Relaxed structures from a DFT study of Fe on Ge's site in GeSe (Pnma)

They can include metastable forms and reference structures, such as a clean host or a free molecule. Learned potentials proposed many of the starting structures, and made any amorphous part.

A periodic cell (FeGe23Se24, charge -2, net moment 4 μB), relaxed in DD-RSH-CAM:
48
Lattice="0 -3.7969 -9.0978 0 -11.3908 0 -10.9665 0 -4.5489" pbc="T T T"
Ge -9.795 -10.391 -13.01
Ge -9.774 -6.65 -13.036
Fe -10.24 -14.241 -12.661
Se -9.269 -8.507 -11.358
Se -9.435 -12.206 -11.293
Se -9.392 -4.837 -11.308
Ge -6.89 -4.683 -10.951
Ge -6.932 -12.277 -10.941
Ge -6.751 -8.485 -10.831
Se -7.081 -10.4 -9.168
Se -7.051 -6.574 -9.162
Se -7.118 -2.801 -9.246
Se -3.483 -12.466 -9.056
Se -3.711 -8.583 -9.095
Se -3.454 -4.691 -8.998
Ge -9.57 -10.398 -8.681
Ge -9.543 -6.62 -8.709
Ge -9.582 -2.805 -8.689
Ge -4.008 -10.54 -7.459
Ge -3.966 -6.641 -7.398
Ge -4.024 -2.862 -7.339
Se -9.306 -12.319 -7.006
Se -9.315 -8.501 -6.963
Se -9.322 -4.704 -6.992
Se -1.614 -10.472 -6.699
Se -1.61 -6.657 -6.621
Se -1.631 -2.917 -6.49
Ge -6.906 -12.192 -6.162
Ge -6.918 -8.566 -6.171
Ge -6.89 -4.692 -6.246
Ge -1.419 -8.553 -4.986
Ge -1.369 -12.356 -4.943
Se -7.665 -10.4 -4.56
Se -7.305 -6.6 -4.582
Se -4.031 -4.82 -4.617
Ge -1.496 -4.805 -4.565
Se -7.288 -2.788 -4.585
Se -3.884 -12.344 -4.527
Se -3.933 -8.635 -4.526
Ge -4.243 -6.698 -2.878
Ge -4.204 -2.923 -2.886
Ge -4.135 -10.498 -2.777
Se -1.585 -10.446 -2.386
Se -1.771 -6.682 -2.413
Se -1.745 -2.915 -2.429
Ge -1.314 -4.791 -0.799
Ge -0.989 -8.898 -0.528
Ge -0.978 -0.572 -0.508

A periodic cell (FeGe23Se24, charge -3, net moment 1 μB), relaxed in DD-RSH-CAM:
48
Lattice="0 -3.7969 -9.0978 0 -11.3908 0 -10.9665 0 -4.5489" pbc="T T T"
Ge -9.801 -10.408 -13.067
Ge -9.781 -6.628 -13.036
Fe -10.287 -14.234 -12.726
Se -9.433 -12.211 -11.374
Se -9.284 -8.507 -11.42
Se -9.38 -4.805 -11.342
Ge -6.882 -12.271 -10.949
Ge -6.719 -8.462 -10.857
Ge -6.859 -4.697 -10.947
Se -7.066 -10.396 -9.192
Se -7.025 -6.58 -9.153
Se -7.098 -2.784 -9.243
Se -3.688 -8.608 -9.087
Se -3.574 -12.459 -9.018
Se -3.523 -4.78 -9.011
Ge -9.589 -10.384 -8.768
Ge -9.566 -6.584 -8.765
Ge -9.592 -2.826 -8.717
Ge -4.046 -10.525 -7.377
Ge -4.005 -6.716 -7.345
Ge -3.998 -2.923 -7.3
Se -9.346 -12.296 -7.069
Se -9.354 -8.478 -7.038
Se -9.298 -4.699 -7.011
Se -1.61 -10.496 -6.741
Se -1.587 -6.706 -6.642
Se -1.552 -2.952 -6.616
Ge -6.845 -4.677 -6.287
Ge -6.955 -12.189 -6.201
Ge -6.957 -8.555 -6.237
Ge -1.343 -12.36 -5.004
Ge -1.399 -8.608 -4.959
Ge -1.385 -4.878 -4.757
Se -3.869 -12.409 -4.598
Se -7.736 -10.396 -4.621
Se -3.943 -8.615 -4.594
Se -7.298 -6.585 -4.632
Se -3.926 -4.803 -4.561
Se -7.29 -2.782 -4.6
Ge -4.2 -10.501 -2.838
Ge -4.206 -6.728 -2.841
Ge -4.13 -2.903 -2.829
Se -1.691 -10.457 -2.403
Se -1.691 -6.714 -2.381
Se -1.612 -2.868 -2.338
Ge -1.231 -4.803 -0.736
Ge -1.108 -0.755 -0.602
Ge -1.123 -8.767 -0.538

A periodic cell (FeGe23Se24, charge -3, net moment 3 μB), relaxed in DD-RSH-CAM:
48
Lattice="0 -3.7969 -9.0978 0 -11.3908 0 -10.9665 0 -4.5489" pbc="T T T"
Ge -9.753 -10.395 -13.063
Ge -9.776 -6.635 -13.059
Fe -10.218 -14.253 -12.69
Se -9.239 -8.509 -11.402
Se -9.354 -4.831 -11.351
Se -9.431 -12.196 -11.334
Ge -6.915 -12.28 -10.955
Ge -6.833 -4.686 -10.958
Ge -6.733 -8.495 -10.821
Se -7.121 -2.796 -9.251
Se -7.078 -10.418 -9.152
Se -7.036 -6.576 -9.158
Se -3.738 -8.599 -9.125
Se -3.469 -12.49 -9.034
Se -3.478 -4.688 -8.996
Ge -9.544 -6.593 -8.775
Ge -9.591 -10.391 -8.708
Ge -9.607 -2.808 -8.712
Ge -3.983 -10.564 -7.445
Ge -3.962 -6.646 -7.399
Ge -4.028 -2.876 -7.28
Se -9.34 -12.311 -7.031
Se -9.322 -8.472 -7.012
Se -9.334 -4.709 -7.028
Se -1.59 -10.486 -6.724
Se -1.6 -6.67 -6.644
Se -1.608 -2.947 -6.513
Ge -6.883 -4.691 -6.296
Ge -6.929 -12.185 -6.227
Ge -6.925 -8.583 -6.239
Ge -1.371 -12.38 -4.958
Ge -1.422 -8.584 -4.996
Se -4.047 -4.816 -4.653
Se -3.896 -12.365 -4.566
Se -7.673 -10.403 -4.6
Se -3.933 -8.651 -4.59
Se -7.274 -6.613 -4.627
Ge -1.502 -4.822 -4.61
Se -7.289 -2.79 -4.633
Ge -4.233 -6.727 -2.922
Ge -4.225 -2.928 -2.886
Ge -4.136 -10.523 -2.78
Se -1.77 -6.698 -2.468
Se -1.596 -10.44 -2.425
Se -1.758 -2.913 -2.442
Ge -1.35 -4.811 -0.838
Ge -0.991 -8.951 -0.475
Ge -0.998 -0.575 -0.517

A periodic cell (FeGe23Se24, charge -4), relaxed in DD-RSH-CAM with forces of up to 0.12 eV/Å left:
48
Lattice="0 -3.7969 -9.0978 0 -11.3908 0 -10.9665 0 -4.5489" pbc="T T T"
Ge -10.005 -7 -13.194
Ge -10.171 -10.136 -13.055
Fe -10.279 -14.209 -12.559
Se -9.502 -12.165 -11.333
Se -9.441 -4.837 -11.32
Ge -7.021 -12.268 -10.966
Se -9.235 -8.476 -10.885
Ge -6.984 -4.665 -10.948
Ge -6.724 -8.454 -10.639
Se -3.061 -12.386 -9.16
Se -7.196 -2.75 -9.225
Se -6.995 -10.491 -9.083
Se -3.794 -8.629 -9.083
Se -2.971 -4.795 -9.085
Se -7.006 -6.463 -9.011
Ge -9.544 -10.286 -8.924
Ge -9.543 -6.606 -8.93
Ge -9.669 -2.816 -8.691
Ge -3.698 -2.918 -7.579
Ge -3.944 -10.681 -7.522
Ge -3.887 -6.552 -7.475
Se -9.396 -8.478 -7.077
Se -9.398 -12.277 -7.001
Se -9.429 -4.595 -6.917
Se -1.583 -10.447 -6.653
Se -1.568 -6.766 -6.623
Se -1.413 -2.884 -6.568
Ge -7.014 -4.655 -6.25
Ge -7.119 -8.561 -6.086
Ge -7.108 -12.179 -5.999
Ge -1.263 -12.345 -4.917
Ge -1.486 -8.61 -4.861
Se -4.011 -4.747 -4.83
Ge -1.459 -4.893 -4.66
Se -3.999 -8.705 -4.587
Se -7.588 -6.527 -4.617
Se -3.81 -12.317 -4.536
Se -7.484 -2.811 -4.503
Se -7.935 -10.37 -4.438
Ge -4.376 -6.675 -3.097
Ge -4.186 -2.917 -3.016
Ge -3.858 -10.518 -2.625
Se -1.951 -6.7 -2.54
Se -1.752 -2.963 -2.495
Se -1.391 -10.431 -2.307
Ge -1.465 -4.879 -0.915
Ge -0.425 -8.766 -0.385
Ge -0.086 -0.837 -0.427

A periodic cell (FeGe23Se24, charge -4, net moment 4 μB), relaxed in DD-RSH-CAM:
48
Lattice="0 -3.7969 -9.0978 0 -11.3908 0 -10.9665 0 -4.5489" pbc="T T T"
Ge -9.815 -9.732 -13.117
Fe -10.047 -14.222 -12.582
Se -9.325 -12.202 -11.15
Se -9.255 -4.753 -11.096
Se -9.266 -8.487 -10.969
Ge -6.86 -12.26 -10.827
Ge -6.763 -8.498 -10.656
Ge -6.803 -4.658 -10.736
Se -3.374 -12.461 -9.096
Ge -9.531 -2.782 -9.1
Se -6.982 -2.723 -9.069
Se -7.025 -10.442 -9.01
Se -3.854 -8.606 -9.048
Se -7.03 -6.575 -8.968
Se -3.528 -4.801 -8.981
Ge -9.582 -10.33 -8.922
Ge -9.572 -6.622 -8.815
Ge -4.042 -10.658 -7.462
Ge -4.013 -2.906 -7.445
Ge -4.113 -6.592 -7.345
Se -9.227 -4.567 -7.105
Se -9.316 -12.31 -7.046
Se -9.378 -8.488 -6.997
Se -1.651 -10.462 -6.672
Se -1.699 -6.705 -6.613
Se -1.584 -2.927 -6.582
Ge -6.751 -4.645 -6.264
Ge -6.98 -12.184 -6.084
Ge -7.017 -8.524 -6.109
Ge -1.362 -12.382 -4.975
Ge -1.516 -8.581 -4.944
Ge -9.832 -3.47 -4.898
Se -4.093 -4.802 -4.673
Ge -1.537 -4.847 -4.676
Se -7.364 -6.476 -4.585
Se -7.352 -2.83 -4.566
Se -3.885 -12.327 -4.501
Se -4.008 -8.686 -4.454
Se -7.599 -10.363 -4.448
Ge -4.337 -6.695 -2.887
Ge -4.303 -2.912 -2.924
Ge -4.045 -10.538 -2.626
Se -1.87 -2.932 -2.455
Se -1.875 -6.677 -2.423
Se -1.481 -10.505 -2.316
Ge -1.54 -4.784 -0.85
Ge -0.22 -0.8 -0.78
Ge -0.619 -8.908 -0.651
